[HSE03] K2Na2HgAs2 (R-3m): theoretical smallest direct gap = 1.136 eV, hole mass (harmonic mean over directions) = 1.090 m_e
[HSE06 hybrid DFT] α-rhombohedral boron: theoretical smallest direct gap = 2.512 eV; vs expt.: B (amorphous): smallest direct gap = 1.38 eV (film, from spectral dependence of imaginary permittivity, optical constants)
[TM] BiSbSe2Te (P2_1/m), nanosheet, number of layers: 2: theoretical smallest direct gap = 0.815 eV; vs expt.: bulk BiSbSe2Te (alloy, R-3m): band gap = 0.26 eV (5 K, onset of infrared transmittance)
[HSE06 hybrid DFT] hafnium oxide (C2/m): theoretical smallest direct gap = 6.622 eV; vs expt.: HfO2 (phase not stated): smallest direct gap = 5.9 eV
[HISS+SOC] PbVO3Cl (Pnma), (001) surface, 10.7 Å film: theoretical smallest direct gap = 3.475 eV; vs expt.: bulk PbVO3Cl (Pnma): band gap = 2.25 eV (powder, diffuse reflectance)
[r2SCAN meta-GGA] Ag3BrI2 (010) (Imm2), slab thickness = 13.5 Å: theoretical smallest direct gap = 2.039 eV
[r2SCAN+D3(BJ)] SnPt2O6 (C2/m): theoretical smallest direct gap = 2.173 eV
[HSEsol+SOC] Pb5STe4 (010) (C2/m), slab thickness = 4.5 Å: theoretical smallest direct gap = 1.370 eV